Calculated properties

Compound; Symmetry; System; measured; Theory; Cell volume per atom [A^3/atom]
InSb3STe2Se3; Cm, No. 8; -; -; PET-OMAD-S+D3(BJ) (machine-learned potential); 25.5
ZnGa2Se3Te; P1, No. 1; -; -; DFT (PBEsol); 25.1
Rb2La2SSe3; P3m1; -; -; DFT (r2SCAN); 33.4
Mg2CdZnO4; I-42m; +0.8% biaxial strain in the (001) plane; -; MACE-MPA-0+D3(BJ) (machine-learned potential); 13.0
B20 cobalt monosilicide; P2_13, No. 198; uniaxially strained by +3% along [111]; -; hybrid DFT (HSE06); 10.5
strontium gallium bismuth oxide Sr2GaBiO6; C2/m, No. 12; -; -; DFT-LDA; 12.8
coesite (silicon(IV) oxide); -; under biaxial strain of +0.5% in the (010) plane; unstrained SiO2 (C2/c): volume 11.45 Å³/atom (diffraction); non-SCC DFTB (tight binding); 11.1
In3AlP3As; R3m, No. 160; -; -; DFT-LDA; 24.2
RbSc2Cl7; Cmmm; +1.5% biaxial strain in the (001) plane; -; PET-OMat-S (machine-learned potential); 27.7
inverse perovskite Ti3InN; -; uniaxially strained by +1.5% along [001]; -; DFT (r2SCAN); 14.6
indium tin antimonide InSnSb; P3m1, No. 156; -; -; SevenNet-l3i5 (machine-learned potential); 30.9
HfTi3Si2C6; P3m1; +1.5% biaxial strain in the (0001) plane; -; DFT-LDA; 12.4